Calculated properties

Q: What does hybrid DFT (HSE06) give for MgPt₂Zn₃ [Cmmm, no. 65]?
A: The atomic volume is 16 Å3/atom.

Task: estimate the MACE-MPA-0 (machine-learned potential) result for Mg2Ti4CN [P-3m1].
Answer: bulk elastic modulus 119 GPa

Q: What does DFT (LDA) give for AgInCl₃Br [P1, no. 1]?
A: The bulk elastic modulus is 15 GPa.

Q: What does DFT (LDA) give for TiSi₃C₄ [P-4m2, no. 115] (remark: doubtful: it includes the strain energy of another functional's geometry)?
A: The formation energy per atom is -0.1 eV/atom.

Q: What does hybrid DFT (HSE06) give for HfW2Si2C5 [R3m]?
A: The formation energy per atom is 0.3 eV/atom.

Task: estimate the DFT (LDA) result for 3R-WS₂ [R3m, no. 160] (+1.2% uniaxial strain along [11-20]).
Answer: atomic volume 17 Å3/atom
Experimentally, unstrained WS2 (R3m) has a volume of 17.74 Å³/atom (diffraction).

Q: What does PET-OMAD-S (machine-learned potential) give for MgZn₃Te₄ [P-4m2, no. 115]?
A: The formation energy per atom is -0.5 eV/atom.

Task: estimate the DSH result for CsK₂I₃ [P-3m1, no. 164].
Answer: computed bandgap energy 6.6 eV

Task: estimate the vdW-DF3-opt1 result for Sc2AsPS8 [P1].
Answer: ΔE_mix vs. P-1 ScPS₄ and P-1 ScAsS₄ 2.780 meV per atom

Task: estimate the hybrid DFT (HSE06) result for ZnSiSb₂ [Pna2₁, no. 33].
Answer: computed minimum direct band gap 1.028 eV

Task: estimate the DFT (PBEsol) result for Cu₂ZnGeTe₂Se₂ [P1, no. 1].
Answer: lowest q = 0 optical phonon frequency ν_opt (minus sign if imaginary) 56.79 cm^-1

Q: What does GFN1-xTB (tight binding) give for Si5GeSn4 [I-4m2] (at 4 GPa) (remark: without LO-TO splitting)?
A: The highest-frequency Γ mode without LO–TO splitting is 395 cm^-1.

Q: What does PET-MAD-S 1.6+D3(BJ) (machine-learned potential) give for BiRhI6 [C2]?
A: The atomic volume is 38 Å3/atom.

Q: What does hybrid DFT (HSE06) give for Pt₈SnGe [C2/m, no. 12]?
A: The computed bandgap energy is 0.0 eV.

Q: What does hybrid DFT (HSE06) give for Ga2Al3N5 [Imm2]?
A: The computed minimum direct band gap is 4.233 eV.
In the lab, Ga2Al3N5 (alloy, P63mc) shows a band gap of 5.0 eV (film, 10 K, band-edge photoluminescence peak).

Q: What does DFT (PBEsol) give for lime (CaO) (+1.6% biaxial strain in the (111) plane)?
A: The lowest q = 0 optical phonon frequency ν_opt (minus sign if imaginary) is 254.9 cm^-1, the ε∞ (isotropic average) is 3.848, the long-wavelength refractive index n∞ averaged over polarisation directions is 1.962 and the refractive index difference ne − no is -0.011.
Experimentally, unstrained CaO (Fm-3m) has an electronic permittivity of 3.27. Experimentally, unstrained CaO (lime, cubic, Fm-3m) has a refractive index of 1.837 (at 589 nm).

Q: What does DFT (PBEsol) give for Si₄GeSn₃ [P2, no. 3]?
A: The lowest q = 0 optical phonon frequency ν_opt (minus sign if imaginary) is 47.52 cm^-1.

Task: estimate the optB86b-vdW result for AgAu₅In [Cm, no. 8] (remark: doubtful: it includes the strain energy of another functional's geometry).
Answer: formation energy per atom -0.1 eV/atom

Task: estimate the hybrid DFT (HSE06) result for Sc₃Pt₂Mg [P4/mmm, no. 123].
Answer: atomic volume 19 Å3/atom

Task: estimate the hybrid DFT (HSE06) result for CsLaIn₂Br₆ [R3, no. 146].
Answer: computed bandgap energy 3.9 eV

Q: What does DFT (PBEsol) give for Zn2Hg2SeTe3 [Pmm2]?
A: The atomic volume is 30 Å3/atom.

Task: estimate the PET-OMat-S (machine-learned potential) result for AuSbSe₂ [R-3m, no. 166].
Answer: lowest q = 0 optical phonon frequency ν_opt (minus sign if imaginary) 62.44 cm^-1

Q: What does DFT (LDA) give for Mg₇Ga [Fm-3m, no. 225]?
A: The formation energy per atom is 0.0 eV/atom.

Q: What does hybrid DFT (HSE06) give for La₂PdSi₃ [Pmm2, no. 25] (+3% biaxial strain in the (001) plane, other dimensions held)?
A: The N(E) within ~0.2 eV of EF is 0.281 states/eV per atom, the energy difference ΔE with respect to the unstrained lattice is 23.33 meV per atom and the average in-plane stress (tensile positive) is 5.412 GPa.